Simulation summary

compound; space group; system; measured; theory; remark; ΔHf [eV atom⁻¹]
MgCdZn2S4; #156; -; -; MACE-MPA-0 (machine-learned potential); -; -0.9
Co8Si3Ge; Pm; spins ferromagnetic; -; LDA; doubtful: it includes the strain energy of another functional's geometry; -0.4
CsY2CAs; #99; -; -; PET-OMat-S (machine-learned potential); -; -0.4
VGeSi; P4mm; -; -; PBEsol; -; -0.4
VZr2NbSi4; #47; -; -; PBEsol; doubtful: it includes the strain energy of another functional's geometry; -0.5
ordered WGe0.5Si1.5; #6; -; -; PBEsol; -; -0.3
Ca4Nb2O9; #164; -; -; SevenNet-l3i5 (machine-learned potential); -; -2.8
ordered Ta0.5Nb0.5C; #187; -; -; revPBE; -; -0.5
ordered InTe0.5S0.5; #46; -; -; r2SCAN; -; -0.5
Li2TaNbO6; #146; -; -; RPBE; doubtful: it includes the strain energy of another functional's geometry; -2.5
Ta2W3CrC6; #8; -; -; PBEsol; -; -0.2
skutterudite YOs4P12; -; -; -; PBEsol; -; -0.7
WPBr; #187; -; -; PBE+D3(BJ); -; 0.1
ordered Sn0.25Si0.75O2; #5; -; -; LDA; doubtful: it includes the strain energy of another functional's geometry; -2.7
B2 YZn; -; -; formation enthalpy -89.79 kJ/mol (powder, 298 K, zinc vapour pressure by dew point); PBE; -; -0.4
SnZn3S2Se2; -; sheet; -; MACE-MPA-0 (machine-learned potential); -; -0.4
ordered PbS0.4Se0.6; #12; -; -; MACE-MPA-0 (machine-learned potential); -; -0.6
In4Te2SeS; #8; -; -; PBE; -; -0.3
TiNbAl4; Amm2; -; -; MACE-MPA-0 (machine-learned potential); -; -0.4
TiCuNi2; #160; -; -; PET-OMat-S (machine-learned potential); -; 0.0
TeMoO6; #123; -; -; WC; doubtful: it includes the strain energy of another functional's geometry; -1.2
RuPdGeSi; Pmn21; -; -; SevenNet-0 (machine-learned potential); -; -0.5
ordered NiGa0.5Al0.5; #123; -; -; PBE; -; -0.5
Ta2CS; #38; -; -; PBEsol; -; -0.3